Simulation summary

r2SCAN meta-GGA run on WPt (space group Amm2) finished: atomic volume = 15.3 Å3/atom
DFT-LDA run on AlB2-type ZrB2 finished: density of states within about 0.4 eV of the Fermi energy = 0.107 states/eV per atom
MACE-MPA-0 (machine-learned potential) run on RhNiCu (space group P3m1) finished: polycrystalline shear modulus in the Voigt-Reuss-Hill approximation = 82.42 GPa, Hill-averaged Young's modulus = 215.1 GPa, C11 = 306.7 GPa, C12 = 135.1 GPa, C13 = 107.9 GPa, C33 = 337.7 GPa
DFT (PBEsol) run on BiNbO4 (space group Pbcn) finished: direction-averaged hole mass m_h (harmonic mean) = 1.014 mₑ
optB86b-vdW run on Sr3SSe2 (space group P-3m1), [1-100] axis strained uniaxially by -0.5% finished: strain energy E_s = 0.173 meV/atom, uniaxial normal stress (compression negative) = -0.330 GPa
r2SCAN meta-GGA run on Cu2CdTiS2Se2 (space group Fmm2), same cell size and shape as Cu2ZnTiS2Se2 (remark: without LO-TO splitting) finished: highest optical phonon frequency at Γ = 429 cm^-1
r2SCAN meta-GGA run on Cs2Cd2SPo2 (space group C2/m), [001] axis strained uniaxially by +1% finished: atomic volume = 40.1 Å3/atom
vdW-DF3-opt1 run on ScTlS2 (space group R-3m) finished: m_e* = 0.90 mₑ
r²SCAN+D3(BJ) run on Ga2SeS (space group R3m), biaxially strained by +1% in the (0001) plane finished: strain energy E_s = 1.721 meV/atom, average of the two in-plane principal stresses (tension taken as positive) = 1.293 GPa
r2SCAN meta-GGA run on FrAgCu2TeSe (space group Cm), 1 + 1 superlattice finished: calculated E_gap = 1.57 eV
DFT (PBEsol) run on Cs3SO4H (space group P-43m) finished: K_0 = 21 GPa
r²SCAN+D3(BJ) run on Rb2SeO2F4 (space group I4/mmm) finished: E_f = -2.02 eV atom⁻¹
DFT-LDA run on bcc Mo, biaxially strained by +1.6% in the (111) plane finished: atomic volume = 15.3 Å3/atom; vs lab value: unstrained Mo (Im-3m): volume = 15.58 Å³/atom (diffraction)
DFT-LDA run on Zn2SiO4 (space group I-42m) finished: m_e* = 0.35 mₑ
r²SCAN+rVV10 run on Zr6InGa2N3 (space group C2/m) finished: density of states within about 0.4 eV of the Fermi energy = 0.375 states/eV per atom
DFT-LDA run on Pb3Si5 (space group R3m) finished: atomic volume = 25.4 Å3/atom
r²SCAN+D4 run on Li2CuGaF6 (space group C2/m) finished: atomic volume = 11.2 Å3/atom
DFT (PBEsol) run on NaYOsH6 (space group F-43m) finished: m_e* = 0.65 mₑ
r2SCAN meta-GGA run on Nb6CN2 (space group P-31m) finished: E_f = -0.92 eV atom⁻¹
DFT-LDA run on MnPtSe4 (space group P-1) finished: maximum site-projected spin moment = 3.077 μB
r2SCAN meta-GGA run on W8NbMo (space group P-1), -4.5% biaxial strain in (001), no Poisson relaxation finished: average nearest-neighbour interatomic distance = 2.631 Å, shortest Nb–neighbor distance in the first coordination shell = 2.637 Å, maximum first-shell bond length around niobium = 2.722 Å
HSE12 run on Au3Mn2 (space group I4/mmm) (remark: not the ground state) finished: atomic volume = 17.2 Å3/atom
HSE06 hybrid DFT run on Heusler MnCu2Sb (remark: without LO-TO splitting) finished: highest optical phonon frequency at Γ = 147 cm^-1
MACE-MPA-0 (machine-learned potential) run on Rb4AuHCl2 (space group P2/m) finished: atomic volume = 36.9 Å3/atom